Task: estimate the RPBE+D3 result for CaMgCuO3 in Imm2 (remark: doubtful: it includes the strain energy of another functional's geometry).
Answer: formation energy per atom -1.83 eV/atom

Q: What does DFT-PBEsol give for ZrNbNi2 in Pm?
A: The average of the 7 shortest interatomic distances from the Nb site is 2.626 Å.

Task: estimate the GFN1-xTB (tight binding) result for In6ScBN8 in P-42m.
Answer: lowest optical-branch frequency at the BZ center (negative for an imaginary mode) 69.81 1/cm

Task: estimate the PBE+D3(BJ) result for ReSeTe in P6_3mc.
Answer: c33 67.55 GPa, c44 26.58 GPa and ν (Hill average) 0.226

Task: estimate the DFT-HSE06 result for BaSrTiSnO6 in Pmmm.
Answer: theoretical E_gap 4.21 eV

When TiSi2 (Fddd) is measured, the volume is 14.14 Å³/atom (diffraction).
Q: What does DFT-PBEsol give for C54 titanium disilicide?
A: The volume per atom is 13.8 A^3/atom.

Task: estimate the DFT-PBEsol result for Ta3VO10 in Pm (+1.5% biaxial strain in the (100) plane).
Answer: theoretical E_gap 1.41 eV

Q: What does DFT-PBEsol give for an atomically thin sheet of Ge2CO2 (-1.5% biaxial strain in its plane)?
A: The mean NN distance is 1.827 Å, the thickness t measured between outermost atomic centres is 4.240 Å, the shortest C–neighbor distance in the first coordination shell is 1.919 Å and the maximum distance from C to its first-shell neighbors is 1.919 Å.

Task: estimate the DFT (LDA) result for rock-salt ZrC in Fm-3m.
Answer: DOS within ~0.2 eV of E_F 0.156 states/eV per atom and avg. Fermi velocity v_F 5.589 10⁵ m/s

Task: estimate the r2SCAN+rVV10 result for BVSi2 in R3m.
Answer: DOS within ~0.2 eV of E_F 0.418 states/eV per atom and avg. Fermi velocity v_F 4.951 10⁵ m/s

Task: estimate the DFT-PBE result for TiC (titanium(IV) carbide) in Fm-3m (on the lattice of VC).
Answer: mean NN distance 2.081 Å and average of the 6 shortest interatomic distances from the Ti site 2.081 Å

Task: estimate the DFT-PBEsol result for Ba2ZrSnO6 in Fm-3m.
Answer: bulk modulus B 159 GPa